{"formula": "GaIn₃O₆", "sg": "R3", "xc": "PBE0", "computed band gap [eV]": 3.78}
{"formula": "Ge5SnS4Se2", "sg": "P-3m1", "xc": "DFT-PBEsol", "computed band gap [eV]": 0.00}
{"formula": "Ti2Nb4N3", "sg": "Cm", "xc": "PBEsol+SOC", "computed band gap [eV]": 0.00}
{"formula": "In₂SSe", "sg": "P3m1", "xc": "rVV10", "remark": "doubtful: the gap is so narrow that the bands may be crossed or inverted", "computed band gap [eV]": 0.12}
{"formula": "LuNbO₄", "sg": "F4̄3m", "xc": "DD-RSH-CAM", "computed band gap [eV]": 9.02}
{"formula": "quaternary Heusler MnCoNiSn", "sg": "F-43m", "case": "+0.5% biaxial strain in the (001) plane", "xc": "DFT-HSE06", "computed band gap [eV]": 0.00}
{"formula": "Ga4PAs3", "sg": "P3m1", "xc": "mBJ", "computed band gap [eV]": 1.57, "expt.": "Ga4PAs3 (alloy, F-43m): band gap 1.72 eV (film, photoluminescence)"}
{"formula": "HfZr5Al3N3", "sg": "Cm", "case": "on the lattice of HfZr5Ga3N3", "xc": "r²SCAN+rVV10+SOC", "computed band gap [eV]": 0.00}